Simulation summary

| compound | symmetry | system | method | remark | result | measured |
|---|---|---|---|---|---|---|
| Se3 Sn2 Zn1 | I4/mmm | - | PBEsol | - | bulk modulus 49 GPa | - |
| Ti7GaN2 | Fm-3m | - | HSE06 | without LO-TO splitting | top optical phonon 650 cm⁻¹ | - |
| PdGa2Br4Cl2 | I4/mmm | - | PBEsol | - | theoretical smallest direct gap 0.266 eV | - |
| YNi4Ga2Al | R-3m | - | PBEsol | - | theoretical band gap 0.00 eV | - |
| C4 Cr1 Hf1 Nb2 | C2/m | FM state | MS-PBEl | - | density of states within about 0.4 eV of the Fermi level 0.284 states/eV per atom; spin polarisation near the Fermi level -4.02 %; largest spin moment on one atom 2.302 μB | - |
| Ca2 Cl1 Fe1 O3 | P4/nmm | under biaxial strain of -2% in the (001) plane | r2SCAN | - | net moment 0.67 μB per atom | - |
| Cl6 Mn2 Pb1 | P3̄1m | -1% [0001] uniaxial strain | HSE06 | - | largest spin moment on one atom 4.556 μB | - |
| S1 Sn1 Sr3 | Pm3̄m | - | GAM | - | volume 37.9 Å³ per atom | - |
| Mg4 Mn3 S6 Se1 | R3m | - | HSE06 | doubtful: two programs disagree under PBEsol | theoretical band gap 2.57 eV | - |
| Ba2 Bi1 O9 Sc1 Ti2 | Cmmm | - | optB88-vdW | - | mean electron mass 0.62 electron masses | - |
| C1 O2 | P4₂/mnm | - | r2SCAN+rVV10 | doubtful | volume 13.5 Å³ per atom | C1 O2 (Pa-3): volume = 14.82 Å³/atom (150 K, diffraction) |
| Cd3 Mg1 Po4 | P4̄3m | - | PET-MAD-S 1.6+D3(BJ) (machine-learned potential) | - | energy of formation -0.42 eV per atom | - |
| As1 P1 | C2/m | - | HSE06 | - | density of states within about 0.2 eV of the Fermi level 0.060 states/eV per atom | - |
| Ni6 Pd3 Pt1 | Cm | 41% unlike-species pairs, Cm ordering | PBEsol | - | volume 12.3 Å³ per atom | - |
| Al4 Fe2 Mn1 | R3̄m | - | r2SCAN | - | energy of formation -0.25 eV per atom | - |
| Cr1 Cu1 Te2 | Cm | - | r2SCAN | not the ground state | mean distance from the Cu site to its 5 nearest neighbours 2.606 Å | - |
| Sr2UCdO6 | Fm-3m | - | HSE06 | - | theoretical band gap 3.61 eV | - |
| stannite CuMn₂InSe₄ | - | -0.5% [110] uniaxial strain | r2SCAN+rVV10 | - | mean electron mass 0.23 electron masses | - |
| Ag2 Fe1 Ge1 Se4 | Pmn2₁ | - | HSE06 | not the ground state | theoretical band gap 0.87 eV | - |
| Ge1 Ir1 | F4̄3m | - | PBEsol | - | longitudinal speed of sound in a polycrystal 3.743 km/s; transverse speed of sound in a polycrystal 0.935 km/s; elastic Debye temperature 116.3 K | Ge1 Ir1 (Pnma): Debye temperature = 160 K (polycrystal, calorimetric, T^3 term of normal-state low-temperature heat capacity) |
| wurtzite AlAs | - | - | PBEsol | - | static permittivity 11.5 | AlAs (zincblende, F-43m): static permittivity = 10.1 (298 K) |
| C18H12Br4 | P-1 | at 2 GPa | DSH | doubtful: the k-mesh, or the interpolation on it, may be too coarse | theoretical band gap 2.23 eV | - |
| Co1 In8 La2 | P4/mmm | - | rVV10 | - | theoretical band gap 0.00 eV | - |
| As2 Bi1 Li12 P1 | Imm2 | -1.2% [010] uniaxial strain | PBEsol | - | mean electron mass 0.28 electron masses | - |
| Ag1 Au1 Se4 Si1 Zn1 | I4̄ | - | MS2 | doubtful: it includes the strain energy of another functional's geometry | energy of formation -0.20 eV per atom | - |
| ZrTi2Pd5 | I4/mmm | - | optPBE-vdW | - | density of states within about 0.4 eV of the Fermi level 0.749 states/eV per atom | - |
| CuAl2-type AgIn₂ | - | -0.75% [001] uniaxial strain | r2SCAN | - | volume 22.4 Å³ per atom | unstrained AgIn2 (I4/mcm): volume = 22.17 Å³/atom (diffraction) |
| ZrCuAl | P-62m | - | OFR2 | - | density of states within about 0.2 eV of the Fermi level 0.407 states/eV per atom | - |
| Al2 Se3 | Pna2₁ | at 3 GPa | PET-MAD-S 1.6 (machine-learned potential) | - | volume 20.9 Å³ per atom | Al2 Se3 (Cc) at ambient pressure: volume = 24.63 Å³/atom (diffraction) |
| C2Cl4N3P | Cmcm | - | rVV10 | - | hole mass (harmonic mean over directions) 1.680 m_e | - |
| In2 S1 Sn1 | Pmn2₁ | using the In₂SnSe cell parameters | AM05 | - | density of states within about 0.2 eV of the Fermi level 0.135 states/eV per atom | - |
| Ca1 N1 Ni1 | P4/mmm | ε = +1.6% along [001], all other strain components zero | MACE-MPA-0 (machine-learned potential) | - | energy relative to the unstrained cell 5.307 meV/atom; uniaxial stress, positive in tension 7.003 GPa | - |